{"compound": "Au5Pt", "space_group": "#189", "method": "rVV10", "DOS within ~0.2 eV of E_F [states/eV per atom]": 0.335}
{"compound": "IrCu6", "space_group": "#166", "system": "[0001] axis strained uniaxially by +0.5%", "method": "DFT-PBEsol", "DOS within ~0.2 eV of E_F [states/eV per atom]": 0.410, "energy relative to the unstrained structure [meV atom⁻¹]": 0.211, "uniaxial tensile stress (negative in compression) [GPa]": 1.454}
{"compound": "TiTaNiSi3", "space_group": "Amm2", "method": "DFT-r2SCAN", "DOS within ~0.2 eV of E_F [states/eV per atom]": 0.538}
{"compound": "VSn2S6", "space_group": "#148", "method": "HSE06+D3(BJ)", "remark": "doubtful: a missing or small moment may come from starting with too little spin, or none", "DOS within ~0.2 eV of E_F [states/eV per atom]": 0.247}
{"compound": "Zr4Ag", "space_group": "#12", "method": "DFT-PBEsol", "DOS within ~0.2 eV of E_F [states/eV per atom]": 1.072}
{"compound": "CrB-type yttrium monosilicide", "space_group": "#63", "system": "+2.25% [001]/[010] shear strain", "method": "DFT-PBEsol", "DOS within ~0.2 eV of E_F [states/eV per atom]": 0.530, "average Fermi velocity [10⁵ m/s]": 4.260, "energy relative to the unstrained structure [meV atom⁻¹]": 1.747, "shear stress σ_s [GPa]": 1.152}
{"compound": "Zr2OsSi2", "space_group": "#12", "method": "DFT-HSE06", "DOS within ~0.2 eV of E_F [states/eV per atom]": 0.243, "shear modulus (VRH average) [GPa]": 112.9, "polycrystalline Young's modulus (Hill) [GPa]": 280.9, "Poisson's ratio (Voigt–Reuss–Hill average)": 0.244, "longitudinal wave speed c_L in a polycrystal [km s⁻¹]": 6.291, "isotropic aggregate V_S [km s⁻¹]": 3.659}
{"compound": "Y3PdNiCuSi3", "space_group": "#174", "system": "ε_biax = -1.2% in the (0001) plane", "method": "DFT-PBEsol", "DOS within ~0.2 eV of E_F [states/eV per atom]": 0.340, "energy relative to the unstrained structure [meV atom⁻¹]": 2.357, "avg. in-plane stress (+ = tension) [GPa]": -1.916}
{"compound": "Ta2MoMn", "space_group": "#225", "method": "DFT-r2SCAN", "DOS within ~0.2 eV of E_F [states/eV per atom]": 0.712, "average Fermi velocity [10⁵ m/s]": 4.479, "shear modulus (VRH average) [GPa]": 102.2, "polycrystalline Young's modulus (Hill) [GPa]": 268.8, "C11 [GPa]": 434.8, "C12 [GPa]": 146.0}
{"compound": "BaSrTiRuO6", "space_group": "#216", "method": "DFT-HSE06", "DOS within ~0.2 eV of E_F [states/eV per atom]": 0.174, "electron spin polarization in an energy window around E_F [%]": -100, "largest local magnetic moment (spin contribution) [Bohr magnetons]": 1.299}
{"compound": "ZrScCu", "space_group": "#129", "system": "lattice fixed to that of ZrTiCu", "method": "MS-PBEl", "DOS within ~0.2 eV of E_F [states/eV per atom]": 1.114}
{"compound": "Co3Cu5", "space_group": "#123", "method": "DFT-PBEsol", "DOS within ~0.2 eV of E_F [states/eV per atom]": 0.866, "electron spin polarization in an energy window around E_F [%]": -63.21, "largest local magnetic moment (spin contribution) [Bohr magnetons]": 1.597}
{"compound": "Rh2CoPtAl4", "space_group": "R-3m", "system": "+2% biaxial strain in the (0001) plane", "method": "DFT-HSE06", "DOS within ~0.2 eV of E_F [states/eV per atom]": 0.154, "electron spin polarization in an energy window around E_F [%]": 26.19, "largest local magnetic moment (spin contribution) [Bohr magnetons]": 1.698}
{"compound": "Sn2SiPTe2", "space_group": "#115", "method": "HSEsol", "DOS within ~0.2 eV of E_F [states/eV per atom]": 0.449}
{"compound": "Sc4TiCd5", "space_group": "#123", "system": "ε_biax = +0.5% in the (110) plane", "method": "DFT-PBEsol", "DOS within ~0.2 eV of E_F [states/eV per atom]": 1.099, "electron spin polarization in an energy window around E_F [%]": -2.63, "largest local magnetic moment (spin contribution) [Bohr magnetons]": 0.399, "energy relative to the unstrained structure [meV atom⁻¹]": 0.525, "avg. in-plane stress (+ = tension) [GPa]": 0.821}
{"compound": "Mn2Fe5Ni3", "space_group": "P2/m", "method": "DFT-r2SCAN", "DOS within ~0.2 eV of E_F [states/eV per atom]": 0.684, "electron spin polarization in an energy window around E_F [%]": -30.36, "largest local magnetic moment (spin contribution) [Bohr magnetons]": 2.928}
{"compound": "FePd2Ni", "space_group": "P2/m", "system": "at 12 GPa", "method": "MN15-L", "DOS within ~0.2 eV of E_F [states/eV per atom]": 0.743, "average Fermi velocity [10⁵ m/s]": 3.823, "electron spin polarization in an energy window around E_F [%]": -68.04, "largest local magnetic moment (spin contribution) [Bohr magnetons]": 3.380}
{"compound": "YNiGeSi", "space_group": "#63", "method": "DFT-PBEsol", "DOS within ~0.2 eV of E_F [states/eV per atom]": 0.365}
{"compound": "Mn5CuGe2", "space_group": "#38", "system": "[010] axis strained uniaxially by -2%", "method": "DFT-r2SCAN", "DOS within ~0.2 eV of E_F [states/eV per atom]": 0.745, "electron spin polarization in an energy window around E_F [%]": -39.37, "largest local magnetic moment (spin contribution) [Bohr magnetons]": 3.618, "energy relative to the unstrained structure [meV atom⁻¹]": 12.77, "uniaxial tensile stress (negative in compression) [GPa]": -6.209}
{"compound": "Sc4CGa2", "space_group": "#139", "method": "DFT-r2SCAN", "DOS within ~0.2 eV of E_F [states/eV per atom]": 0.464, "C11 [GPa]": 185.6, "C12 [GPa]": 12.29, "C13 [GPa]": 56.19, "C33 [GPa]": 118.3, "C44 [GPa]": -7.05}
{"compound": "A15 tungsten", "method": "DFT-r2SCAN", "DOS within ~0.2 eV of E_F [states/eV per atom]": 0.330, "shear modulus (VRH average) [GPa]": 144.6, "polycrystalline Young's modulus (Hill) [GPa]": 376.3, "C11 [GPa]": 630.8, "C12 [GPa]": 158.3, "C44 [GPa]": 102.9, "observed": "W (Im-3m): shear modulus 160.2 GPa (295 K, Voigt-Reuss-Hill average of ultrasonic elastic constants), Young's modulus 411 GPa (isotropic)"}
{"compound": "MgCo2B2", "space_group": "#139", "method": "TM", "DOS within ~0.2 eV of E_F [states/eV per atom]": 0.294}
{"compound": "Cd2OSe", "space_group": "#129", "system": "lattice fixed to that of Ca2OSe", "method": "DFT (LDA)", "DOS within ~0.2 eV of E_F [states/eV per atom]": 0.180}
{"compound": "La4RhAu2In", "space_group": "R-3m", "system": "at 4.5 GPa", "method": "DFT-PBEsol", "DOS within ~0.2 eV of E_F [states/eV per atom]": 0.702}
{"compound": "Zr2PdSi2", "space_group": "Immm", "system": "+1% uniaxial strain along [010]", "method": "MS1", "DOS within ~0.2 eV of E_F [states/eV per atom]": 0.564, "energy relative to the unstrained structure [meV atom⁻¹]": 1.059, "uniaxial tensile stress (negative in compression) [GPa]": 2.066}
{"compound": "Mg2ZrTiIr2Zn2", "space_group": "P-4m2", "method": "SOGGA", "DOS within ~0.2 eV of E_F [states/eV per atom]": 0.707}
{"compound": "monoclinic tantalum ditelluride", "space_group": "#12", "system": "pressure: 3 GPa", "method": "DFT (LDA)", "DOS within ~0.2 eV of E_F [states/eV per atom]": 0.372}
{"compound": "ZrAgF6", "space_group": "#225", "method": "DFT (LDA)", "DOS within ~0.2 eV of E_F [states/eV per atom]": 0.714}
{"compound": "RhCo2Cu2Al5", "space_group": "#12", "method": "DFT-r2SCAN", "DOS within ~0.2 eV of E_F [states/eV per atom]": 0.452}
{"compound": "NbW5Mo", "space_group": "#42", "system": "ε_biax = +1% in the (010) plane", "method": "DFT-HSE06", "DOS within ~0.2 eV of E_F [states/eV per atom]": 0.331}
{"compound": "IrNi4Ag", "space_group": "#156", "method": "DFT-PBEsol", "DOS within ~0.2 eV of E_F [states/eV per atom]": 1.611, "electron spin polarization in an energy window around E_F [%]": -62.21, "shear modulus (VRH average) [GPa]": 74.91, "polycrystalline Young's modulus (Hill) [GPa]": 201.5, "C11 [GPa]": 361.2, "C12 [GPa]": 182.7}
{"compound": "Ti2Te", "space_group": "#194", "method": "TM", "DOS within ~0.2 eV of E_F [states/eV per atom]": 0.607}